Calculated properties

- copper gallium iodide (CuGaI4) (I-4, #82): r²SCAN+rVV10 highest phonon frequency ω_max 226 cm⁻¹, zone-center wavenumber νLO of the highest longitudinal mode 226 cm⁻¹, average phonon frequency 102 cm⁻¹, Debye temperature from the mean phonon frequency 196 K, largest gap in the phonon spectrum 62 cm⁻¹, zero-point vibrational energy 19.0 meV atom⁻¹
- zirconium tantalum carbide (Zr3Ta2C5) (R-3m, #166): r²SCAN highest phonon frequency ω_max 698 cm⁻¹, average phonon frequency 374 cm⁻¹, Debye temperature from the mean phonon frequency 717 K, largest gap in the phonon spectrum 167 cm⁻¹, zero-point vibrational energy 69.5 meV atom⁻¹, gravimetric heat capacity at constant volume (298 K) 0.267 J/g·K
- AuCu3-type LaSn3: r²SCAN highest phonon frequency ω_max 142 cm⁻¹, average phonon frequency 83 cm⁻¹, Debye temperature from the mean phonon frequency 158 K, largest gap in the phonon spectrum 0 cm⁻¹, zero-point vibrational energy 15.4 meV atom⁻¹, gravimetric heat capacity at constant volume (298 K) 0.199 J/g·K [lab value: Debye temperature 205 K (calorimetric, experimental value quoted from Bucher et al.)]
- BaB2S3O13 (Pnma, #62): r²SCAN highest phonon frequency ω_max 1380 cm⁻¹, average phonon frequency 576 cm⁻¹, Debye temperature from the mean phonon frequency 1106 K, largest gap in the phonon spectrum 35 cm⁻¹, zero-point vibrational energy 107.2 meV atom⁻¹, gravimetric heat capacity at constant volume (298 K) 0.592 J/g·K
- CaMgZnF6 (P-31c): r²SCAN highest phonon frequency ω_max 550 cm⁻¹, zone-center wavenumber νLO of the highest longitudinal mode 550 cm⁻¹, average phonon frequency 277 cm⁻¹, Debye temperature from the mean phonon frequency 531 K, largest gap in the phonon spectrum 0 cm⁻¹, zero-point vibrational energy 51.4 meV atom⁻¹
- lanthanum silver selenide (LaAg3Se3) (R-3, #148): r²SCAN+rVV10 highest phonon frequency ω_max 198 cm⁻¹, zone-center wavenumber νLO of the highest longitudinal mode 192 cm⁻¹, average phonon frequency 105 cm⁻¹, Debye temperature from the mean phonon frequency 201 K, largest gap in the phonon spectrum 20 cm⁻¹, zero-point vibrational energy 19.5 meV atom⁻¹
- scandium vanadium oxide (Sc2VO5) (P1, #1): r²SCAN+U highest phonon frequency ω_max 865 cm⁻¹, average phonon frequency 385 cm⁻¹, Debye temperature from the mean phonon frequency 738 K, largest gap in the phonon spectrum 15 cm⁻¹, zero-point vibrational energy 71.6 meV atom⁻¹, gravimetric heat capacity at constant volume (298 K) 0.672 J/g·K
- silver iodide (AgI) (F-43m, #216): r²SCAN+rVV10 highest phonon frequency ω_max 125 cm⁻¹, zone-center wavenumber νLO of the highest longitudinal mode 120 cm⁻¹, average phonon frequency 77 cm⁻¹, Debye temperature from the mean phonon frequency 147 K, largest gap in the phonon spectrum 14 cm⁻¹, zero-point vibrational energy 14.2 meV atom⁻¹ [lab value: Debye temperature 130 K (zinc-blende, approximate rounded value, literature scatter up to 20%); AgI (β, wurtzite, P63mc): zone-centre LO phonon 124 cm⁻¹ (single crystal, E1)]
- C4H14Cl4HgN2 (P21/c): r²SCAN+rVV10 highest phonon frequency ω_max 3349 cm⁻¹, zone-center wavenumber νLO of the highest longitudinal mode 3349 cm⁻¹, average phonon frequency 1177 cm⁻¹, Debye temperature from the mean phonon frequency 2258 K, largest gap in the phonon spectrum 1357 cm⁻¹, zero-point vibrational energy 218.9 meV atom⁻¹
- Ti3Co20B6 (Fm-3m): r²SCAN highest phonon frequency ω_max 587 cm⁻¹, average phonon frequency 288 cm⁻¹, Debye temperature from the mean phonon frequency 552 K, largest gap in the phonon spectrum 118 cm⁻¹, zero-point vibrational energy 53.5 meV atom⁻¹, gravimetric heat capacity at constant volume (298 K) 0.438 J/g·K
- Ga2GeSe (I-42d, #122): r²SCAN highest phonon frequency ω_max 302 cm⁻¹, zone-center wavenumber νLO of the highest longitudinal mode 302 cm⁻¹, average phonon frequency 163 cm⁻¹, Debye temperature from the mean phonon frequency 313 K, largest gap in the phonon spectrum 0 cm⁻¹, zero-point vibrational energy 30.4 meV atom⁻¹
- double perovskite Ba2MnMoO6: r²SCAN+U highest phonon frequency ω_max 775 cm⁻¹, average phonon frequency 289 cm⁻¹, Debye temperature from the mean phonon frequency 555 K, largest gap in the phonon spectrum 98 cm⁻¹, zero-point vibrational energy 53.8 meV atom⁻¹, gravimetric heat capacity at constant volume (298 K) 0.395 J/g·K